r2SCAN run on RhSn11O24 (Pmmm) finished: net magnetization = 0.00 μ_B/atom
r2SCAN run on Ta7Al (Pm-3) finished: net magnetization = 0.00 μ_B/atom
r²SCAN+rVV10 run on As7CuIn24Se48 (P1) finished: net magnetization = 0.00 μ_B/atom
r2SCAN run on NiSc2Si3 (Pmmn) finished: net magnetization = 0.00 μ_B/atom
r2SCAN run on L21 Co2FeSn finished: net magnetization = 1.50 μ_B/atom [experiment: Co2FeSn (Fm-3m): saturation moment per atom 1.295 μB (film, 5 K, magnetometry)]
r2SCAN run on Ge2LaPd2 (I4/mmm) finished: net magnetization = 0.00 μ_B/atom
r²SCAN+rVV10 run on IrIn3 (P42/mnm) finished: net magnetization = 0.00 μ_B/atom
r2SCAN run on As2KPZn4 (P4/mmm) finished: net magnetization = 0.00 μ_B/atom
r²SCAN+U run on GeNi4O8Ti (Cm) finished: net magnetization = 0.29 μ_B/atom
HSEsol run on Ag8Ga7InMg16Te32 (I-42m) finished: net magnetization = 0.00 μ_B/atom
r²SCAN+D4 run on DyTh2 (P-3m1) (remark: 4f moments left out) finished: net magnetization = 0.00 μ_B/atom
HSE06 run on Co2FeO4 (Imma) finished: net magnetization = 0.29 μ_B/atom [experiment: Co2FeO4 (spinel, Fd-3m): saturation moment per atom 0.143 μB]
r²SCAN+rVV10 run on cubic Rb2Se finished: net magnetization = 0.00 μ_B/atom
r²SCAN+rVV10 run on ordered YTe0.2Se0.8 (R-3m) finished: net magnetization = 0.00 μ_B/atom
r²SCANh run on Ca7Cu16ZnS16 (C2) finished: net magnetization = 0.00 μ_B/atom
r2SCAN run on Rh2HfAl (I4/mmm) finished: net magnetization = 0.00 μ_B/atom
HSE06 run on Al2GeTe (Pna21) finished: net magnetization = 0.00 μ_B/atom
vdW-DF-cx run on CTa2Te2 (P3m1) finished: net magnetization = 0.00 μ_B/atom
r²SCAN+rVV10 run on Ti6ON2 (P-31m) finished: net magnetization = 0.00 μ_B/atom
HSE06+D3 run on Ba3Ga4O9 (P-1) finished: net magnetization = 0.00 μ_B/atom
r2SCAN run on Ba3LiO9Ru2 (Cmcm) (remark: the magnetic order is undecided) finished: net magnetization = 0.00 μ_B/atom
HSE06 run on CuGeLa3S7 (P63) finished: net magnetization = 0.00 μ_B/atom
r2SCAN run on O6SrTeTi (P-31c) finished: net magnetization = 0.00 μ_B/atom
r²SCAN+U run on Cu8Mn7O16Sn (P-1) (remark: the magnetic order is undecided) finished: net magnetization = 0.16 μ_B/atom
r²SCAN+rVV10 run on pyrite-type Se2Zn (Pa-3) finished: net magnetization = 0.00 μ_B/atom
HSE06 run on anti-K2NiF4-type Ca4OSb2 finished: net magnetization = 0.00 μ_B/atom
PBEsol run on ε-Ti2N (P42/mnm) finished: net magnetization = 0.00 μ_B/atom
r²SCAN+rVV10 run on AsRbZn (P-6m2) finished: net magnetization = 0.00 μ_B/atom
r²SCAN+rVV10 run on CuGaSSe (I212121) finished: net magnetization = 0.00 μ_B/atom
HSE06 run on O3Rb2Ti (Cmce) finished: net magnetization = 0.00 μ_B/atom
PBEsol run on BaMn2O3 (Immm) finished: net magnetization = 0.00 μ_B/atom
r2SCAN run on CaO3Sb (R3) finished: net magnetization = 0.00 μ_B/atom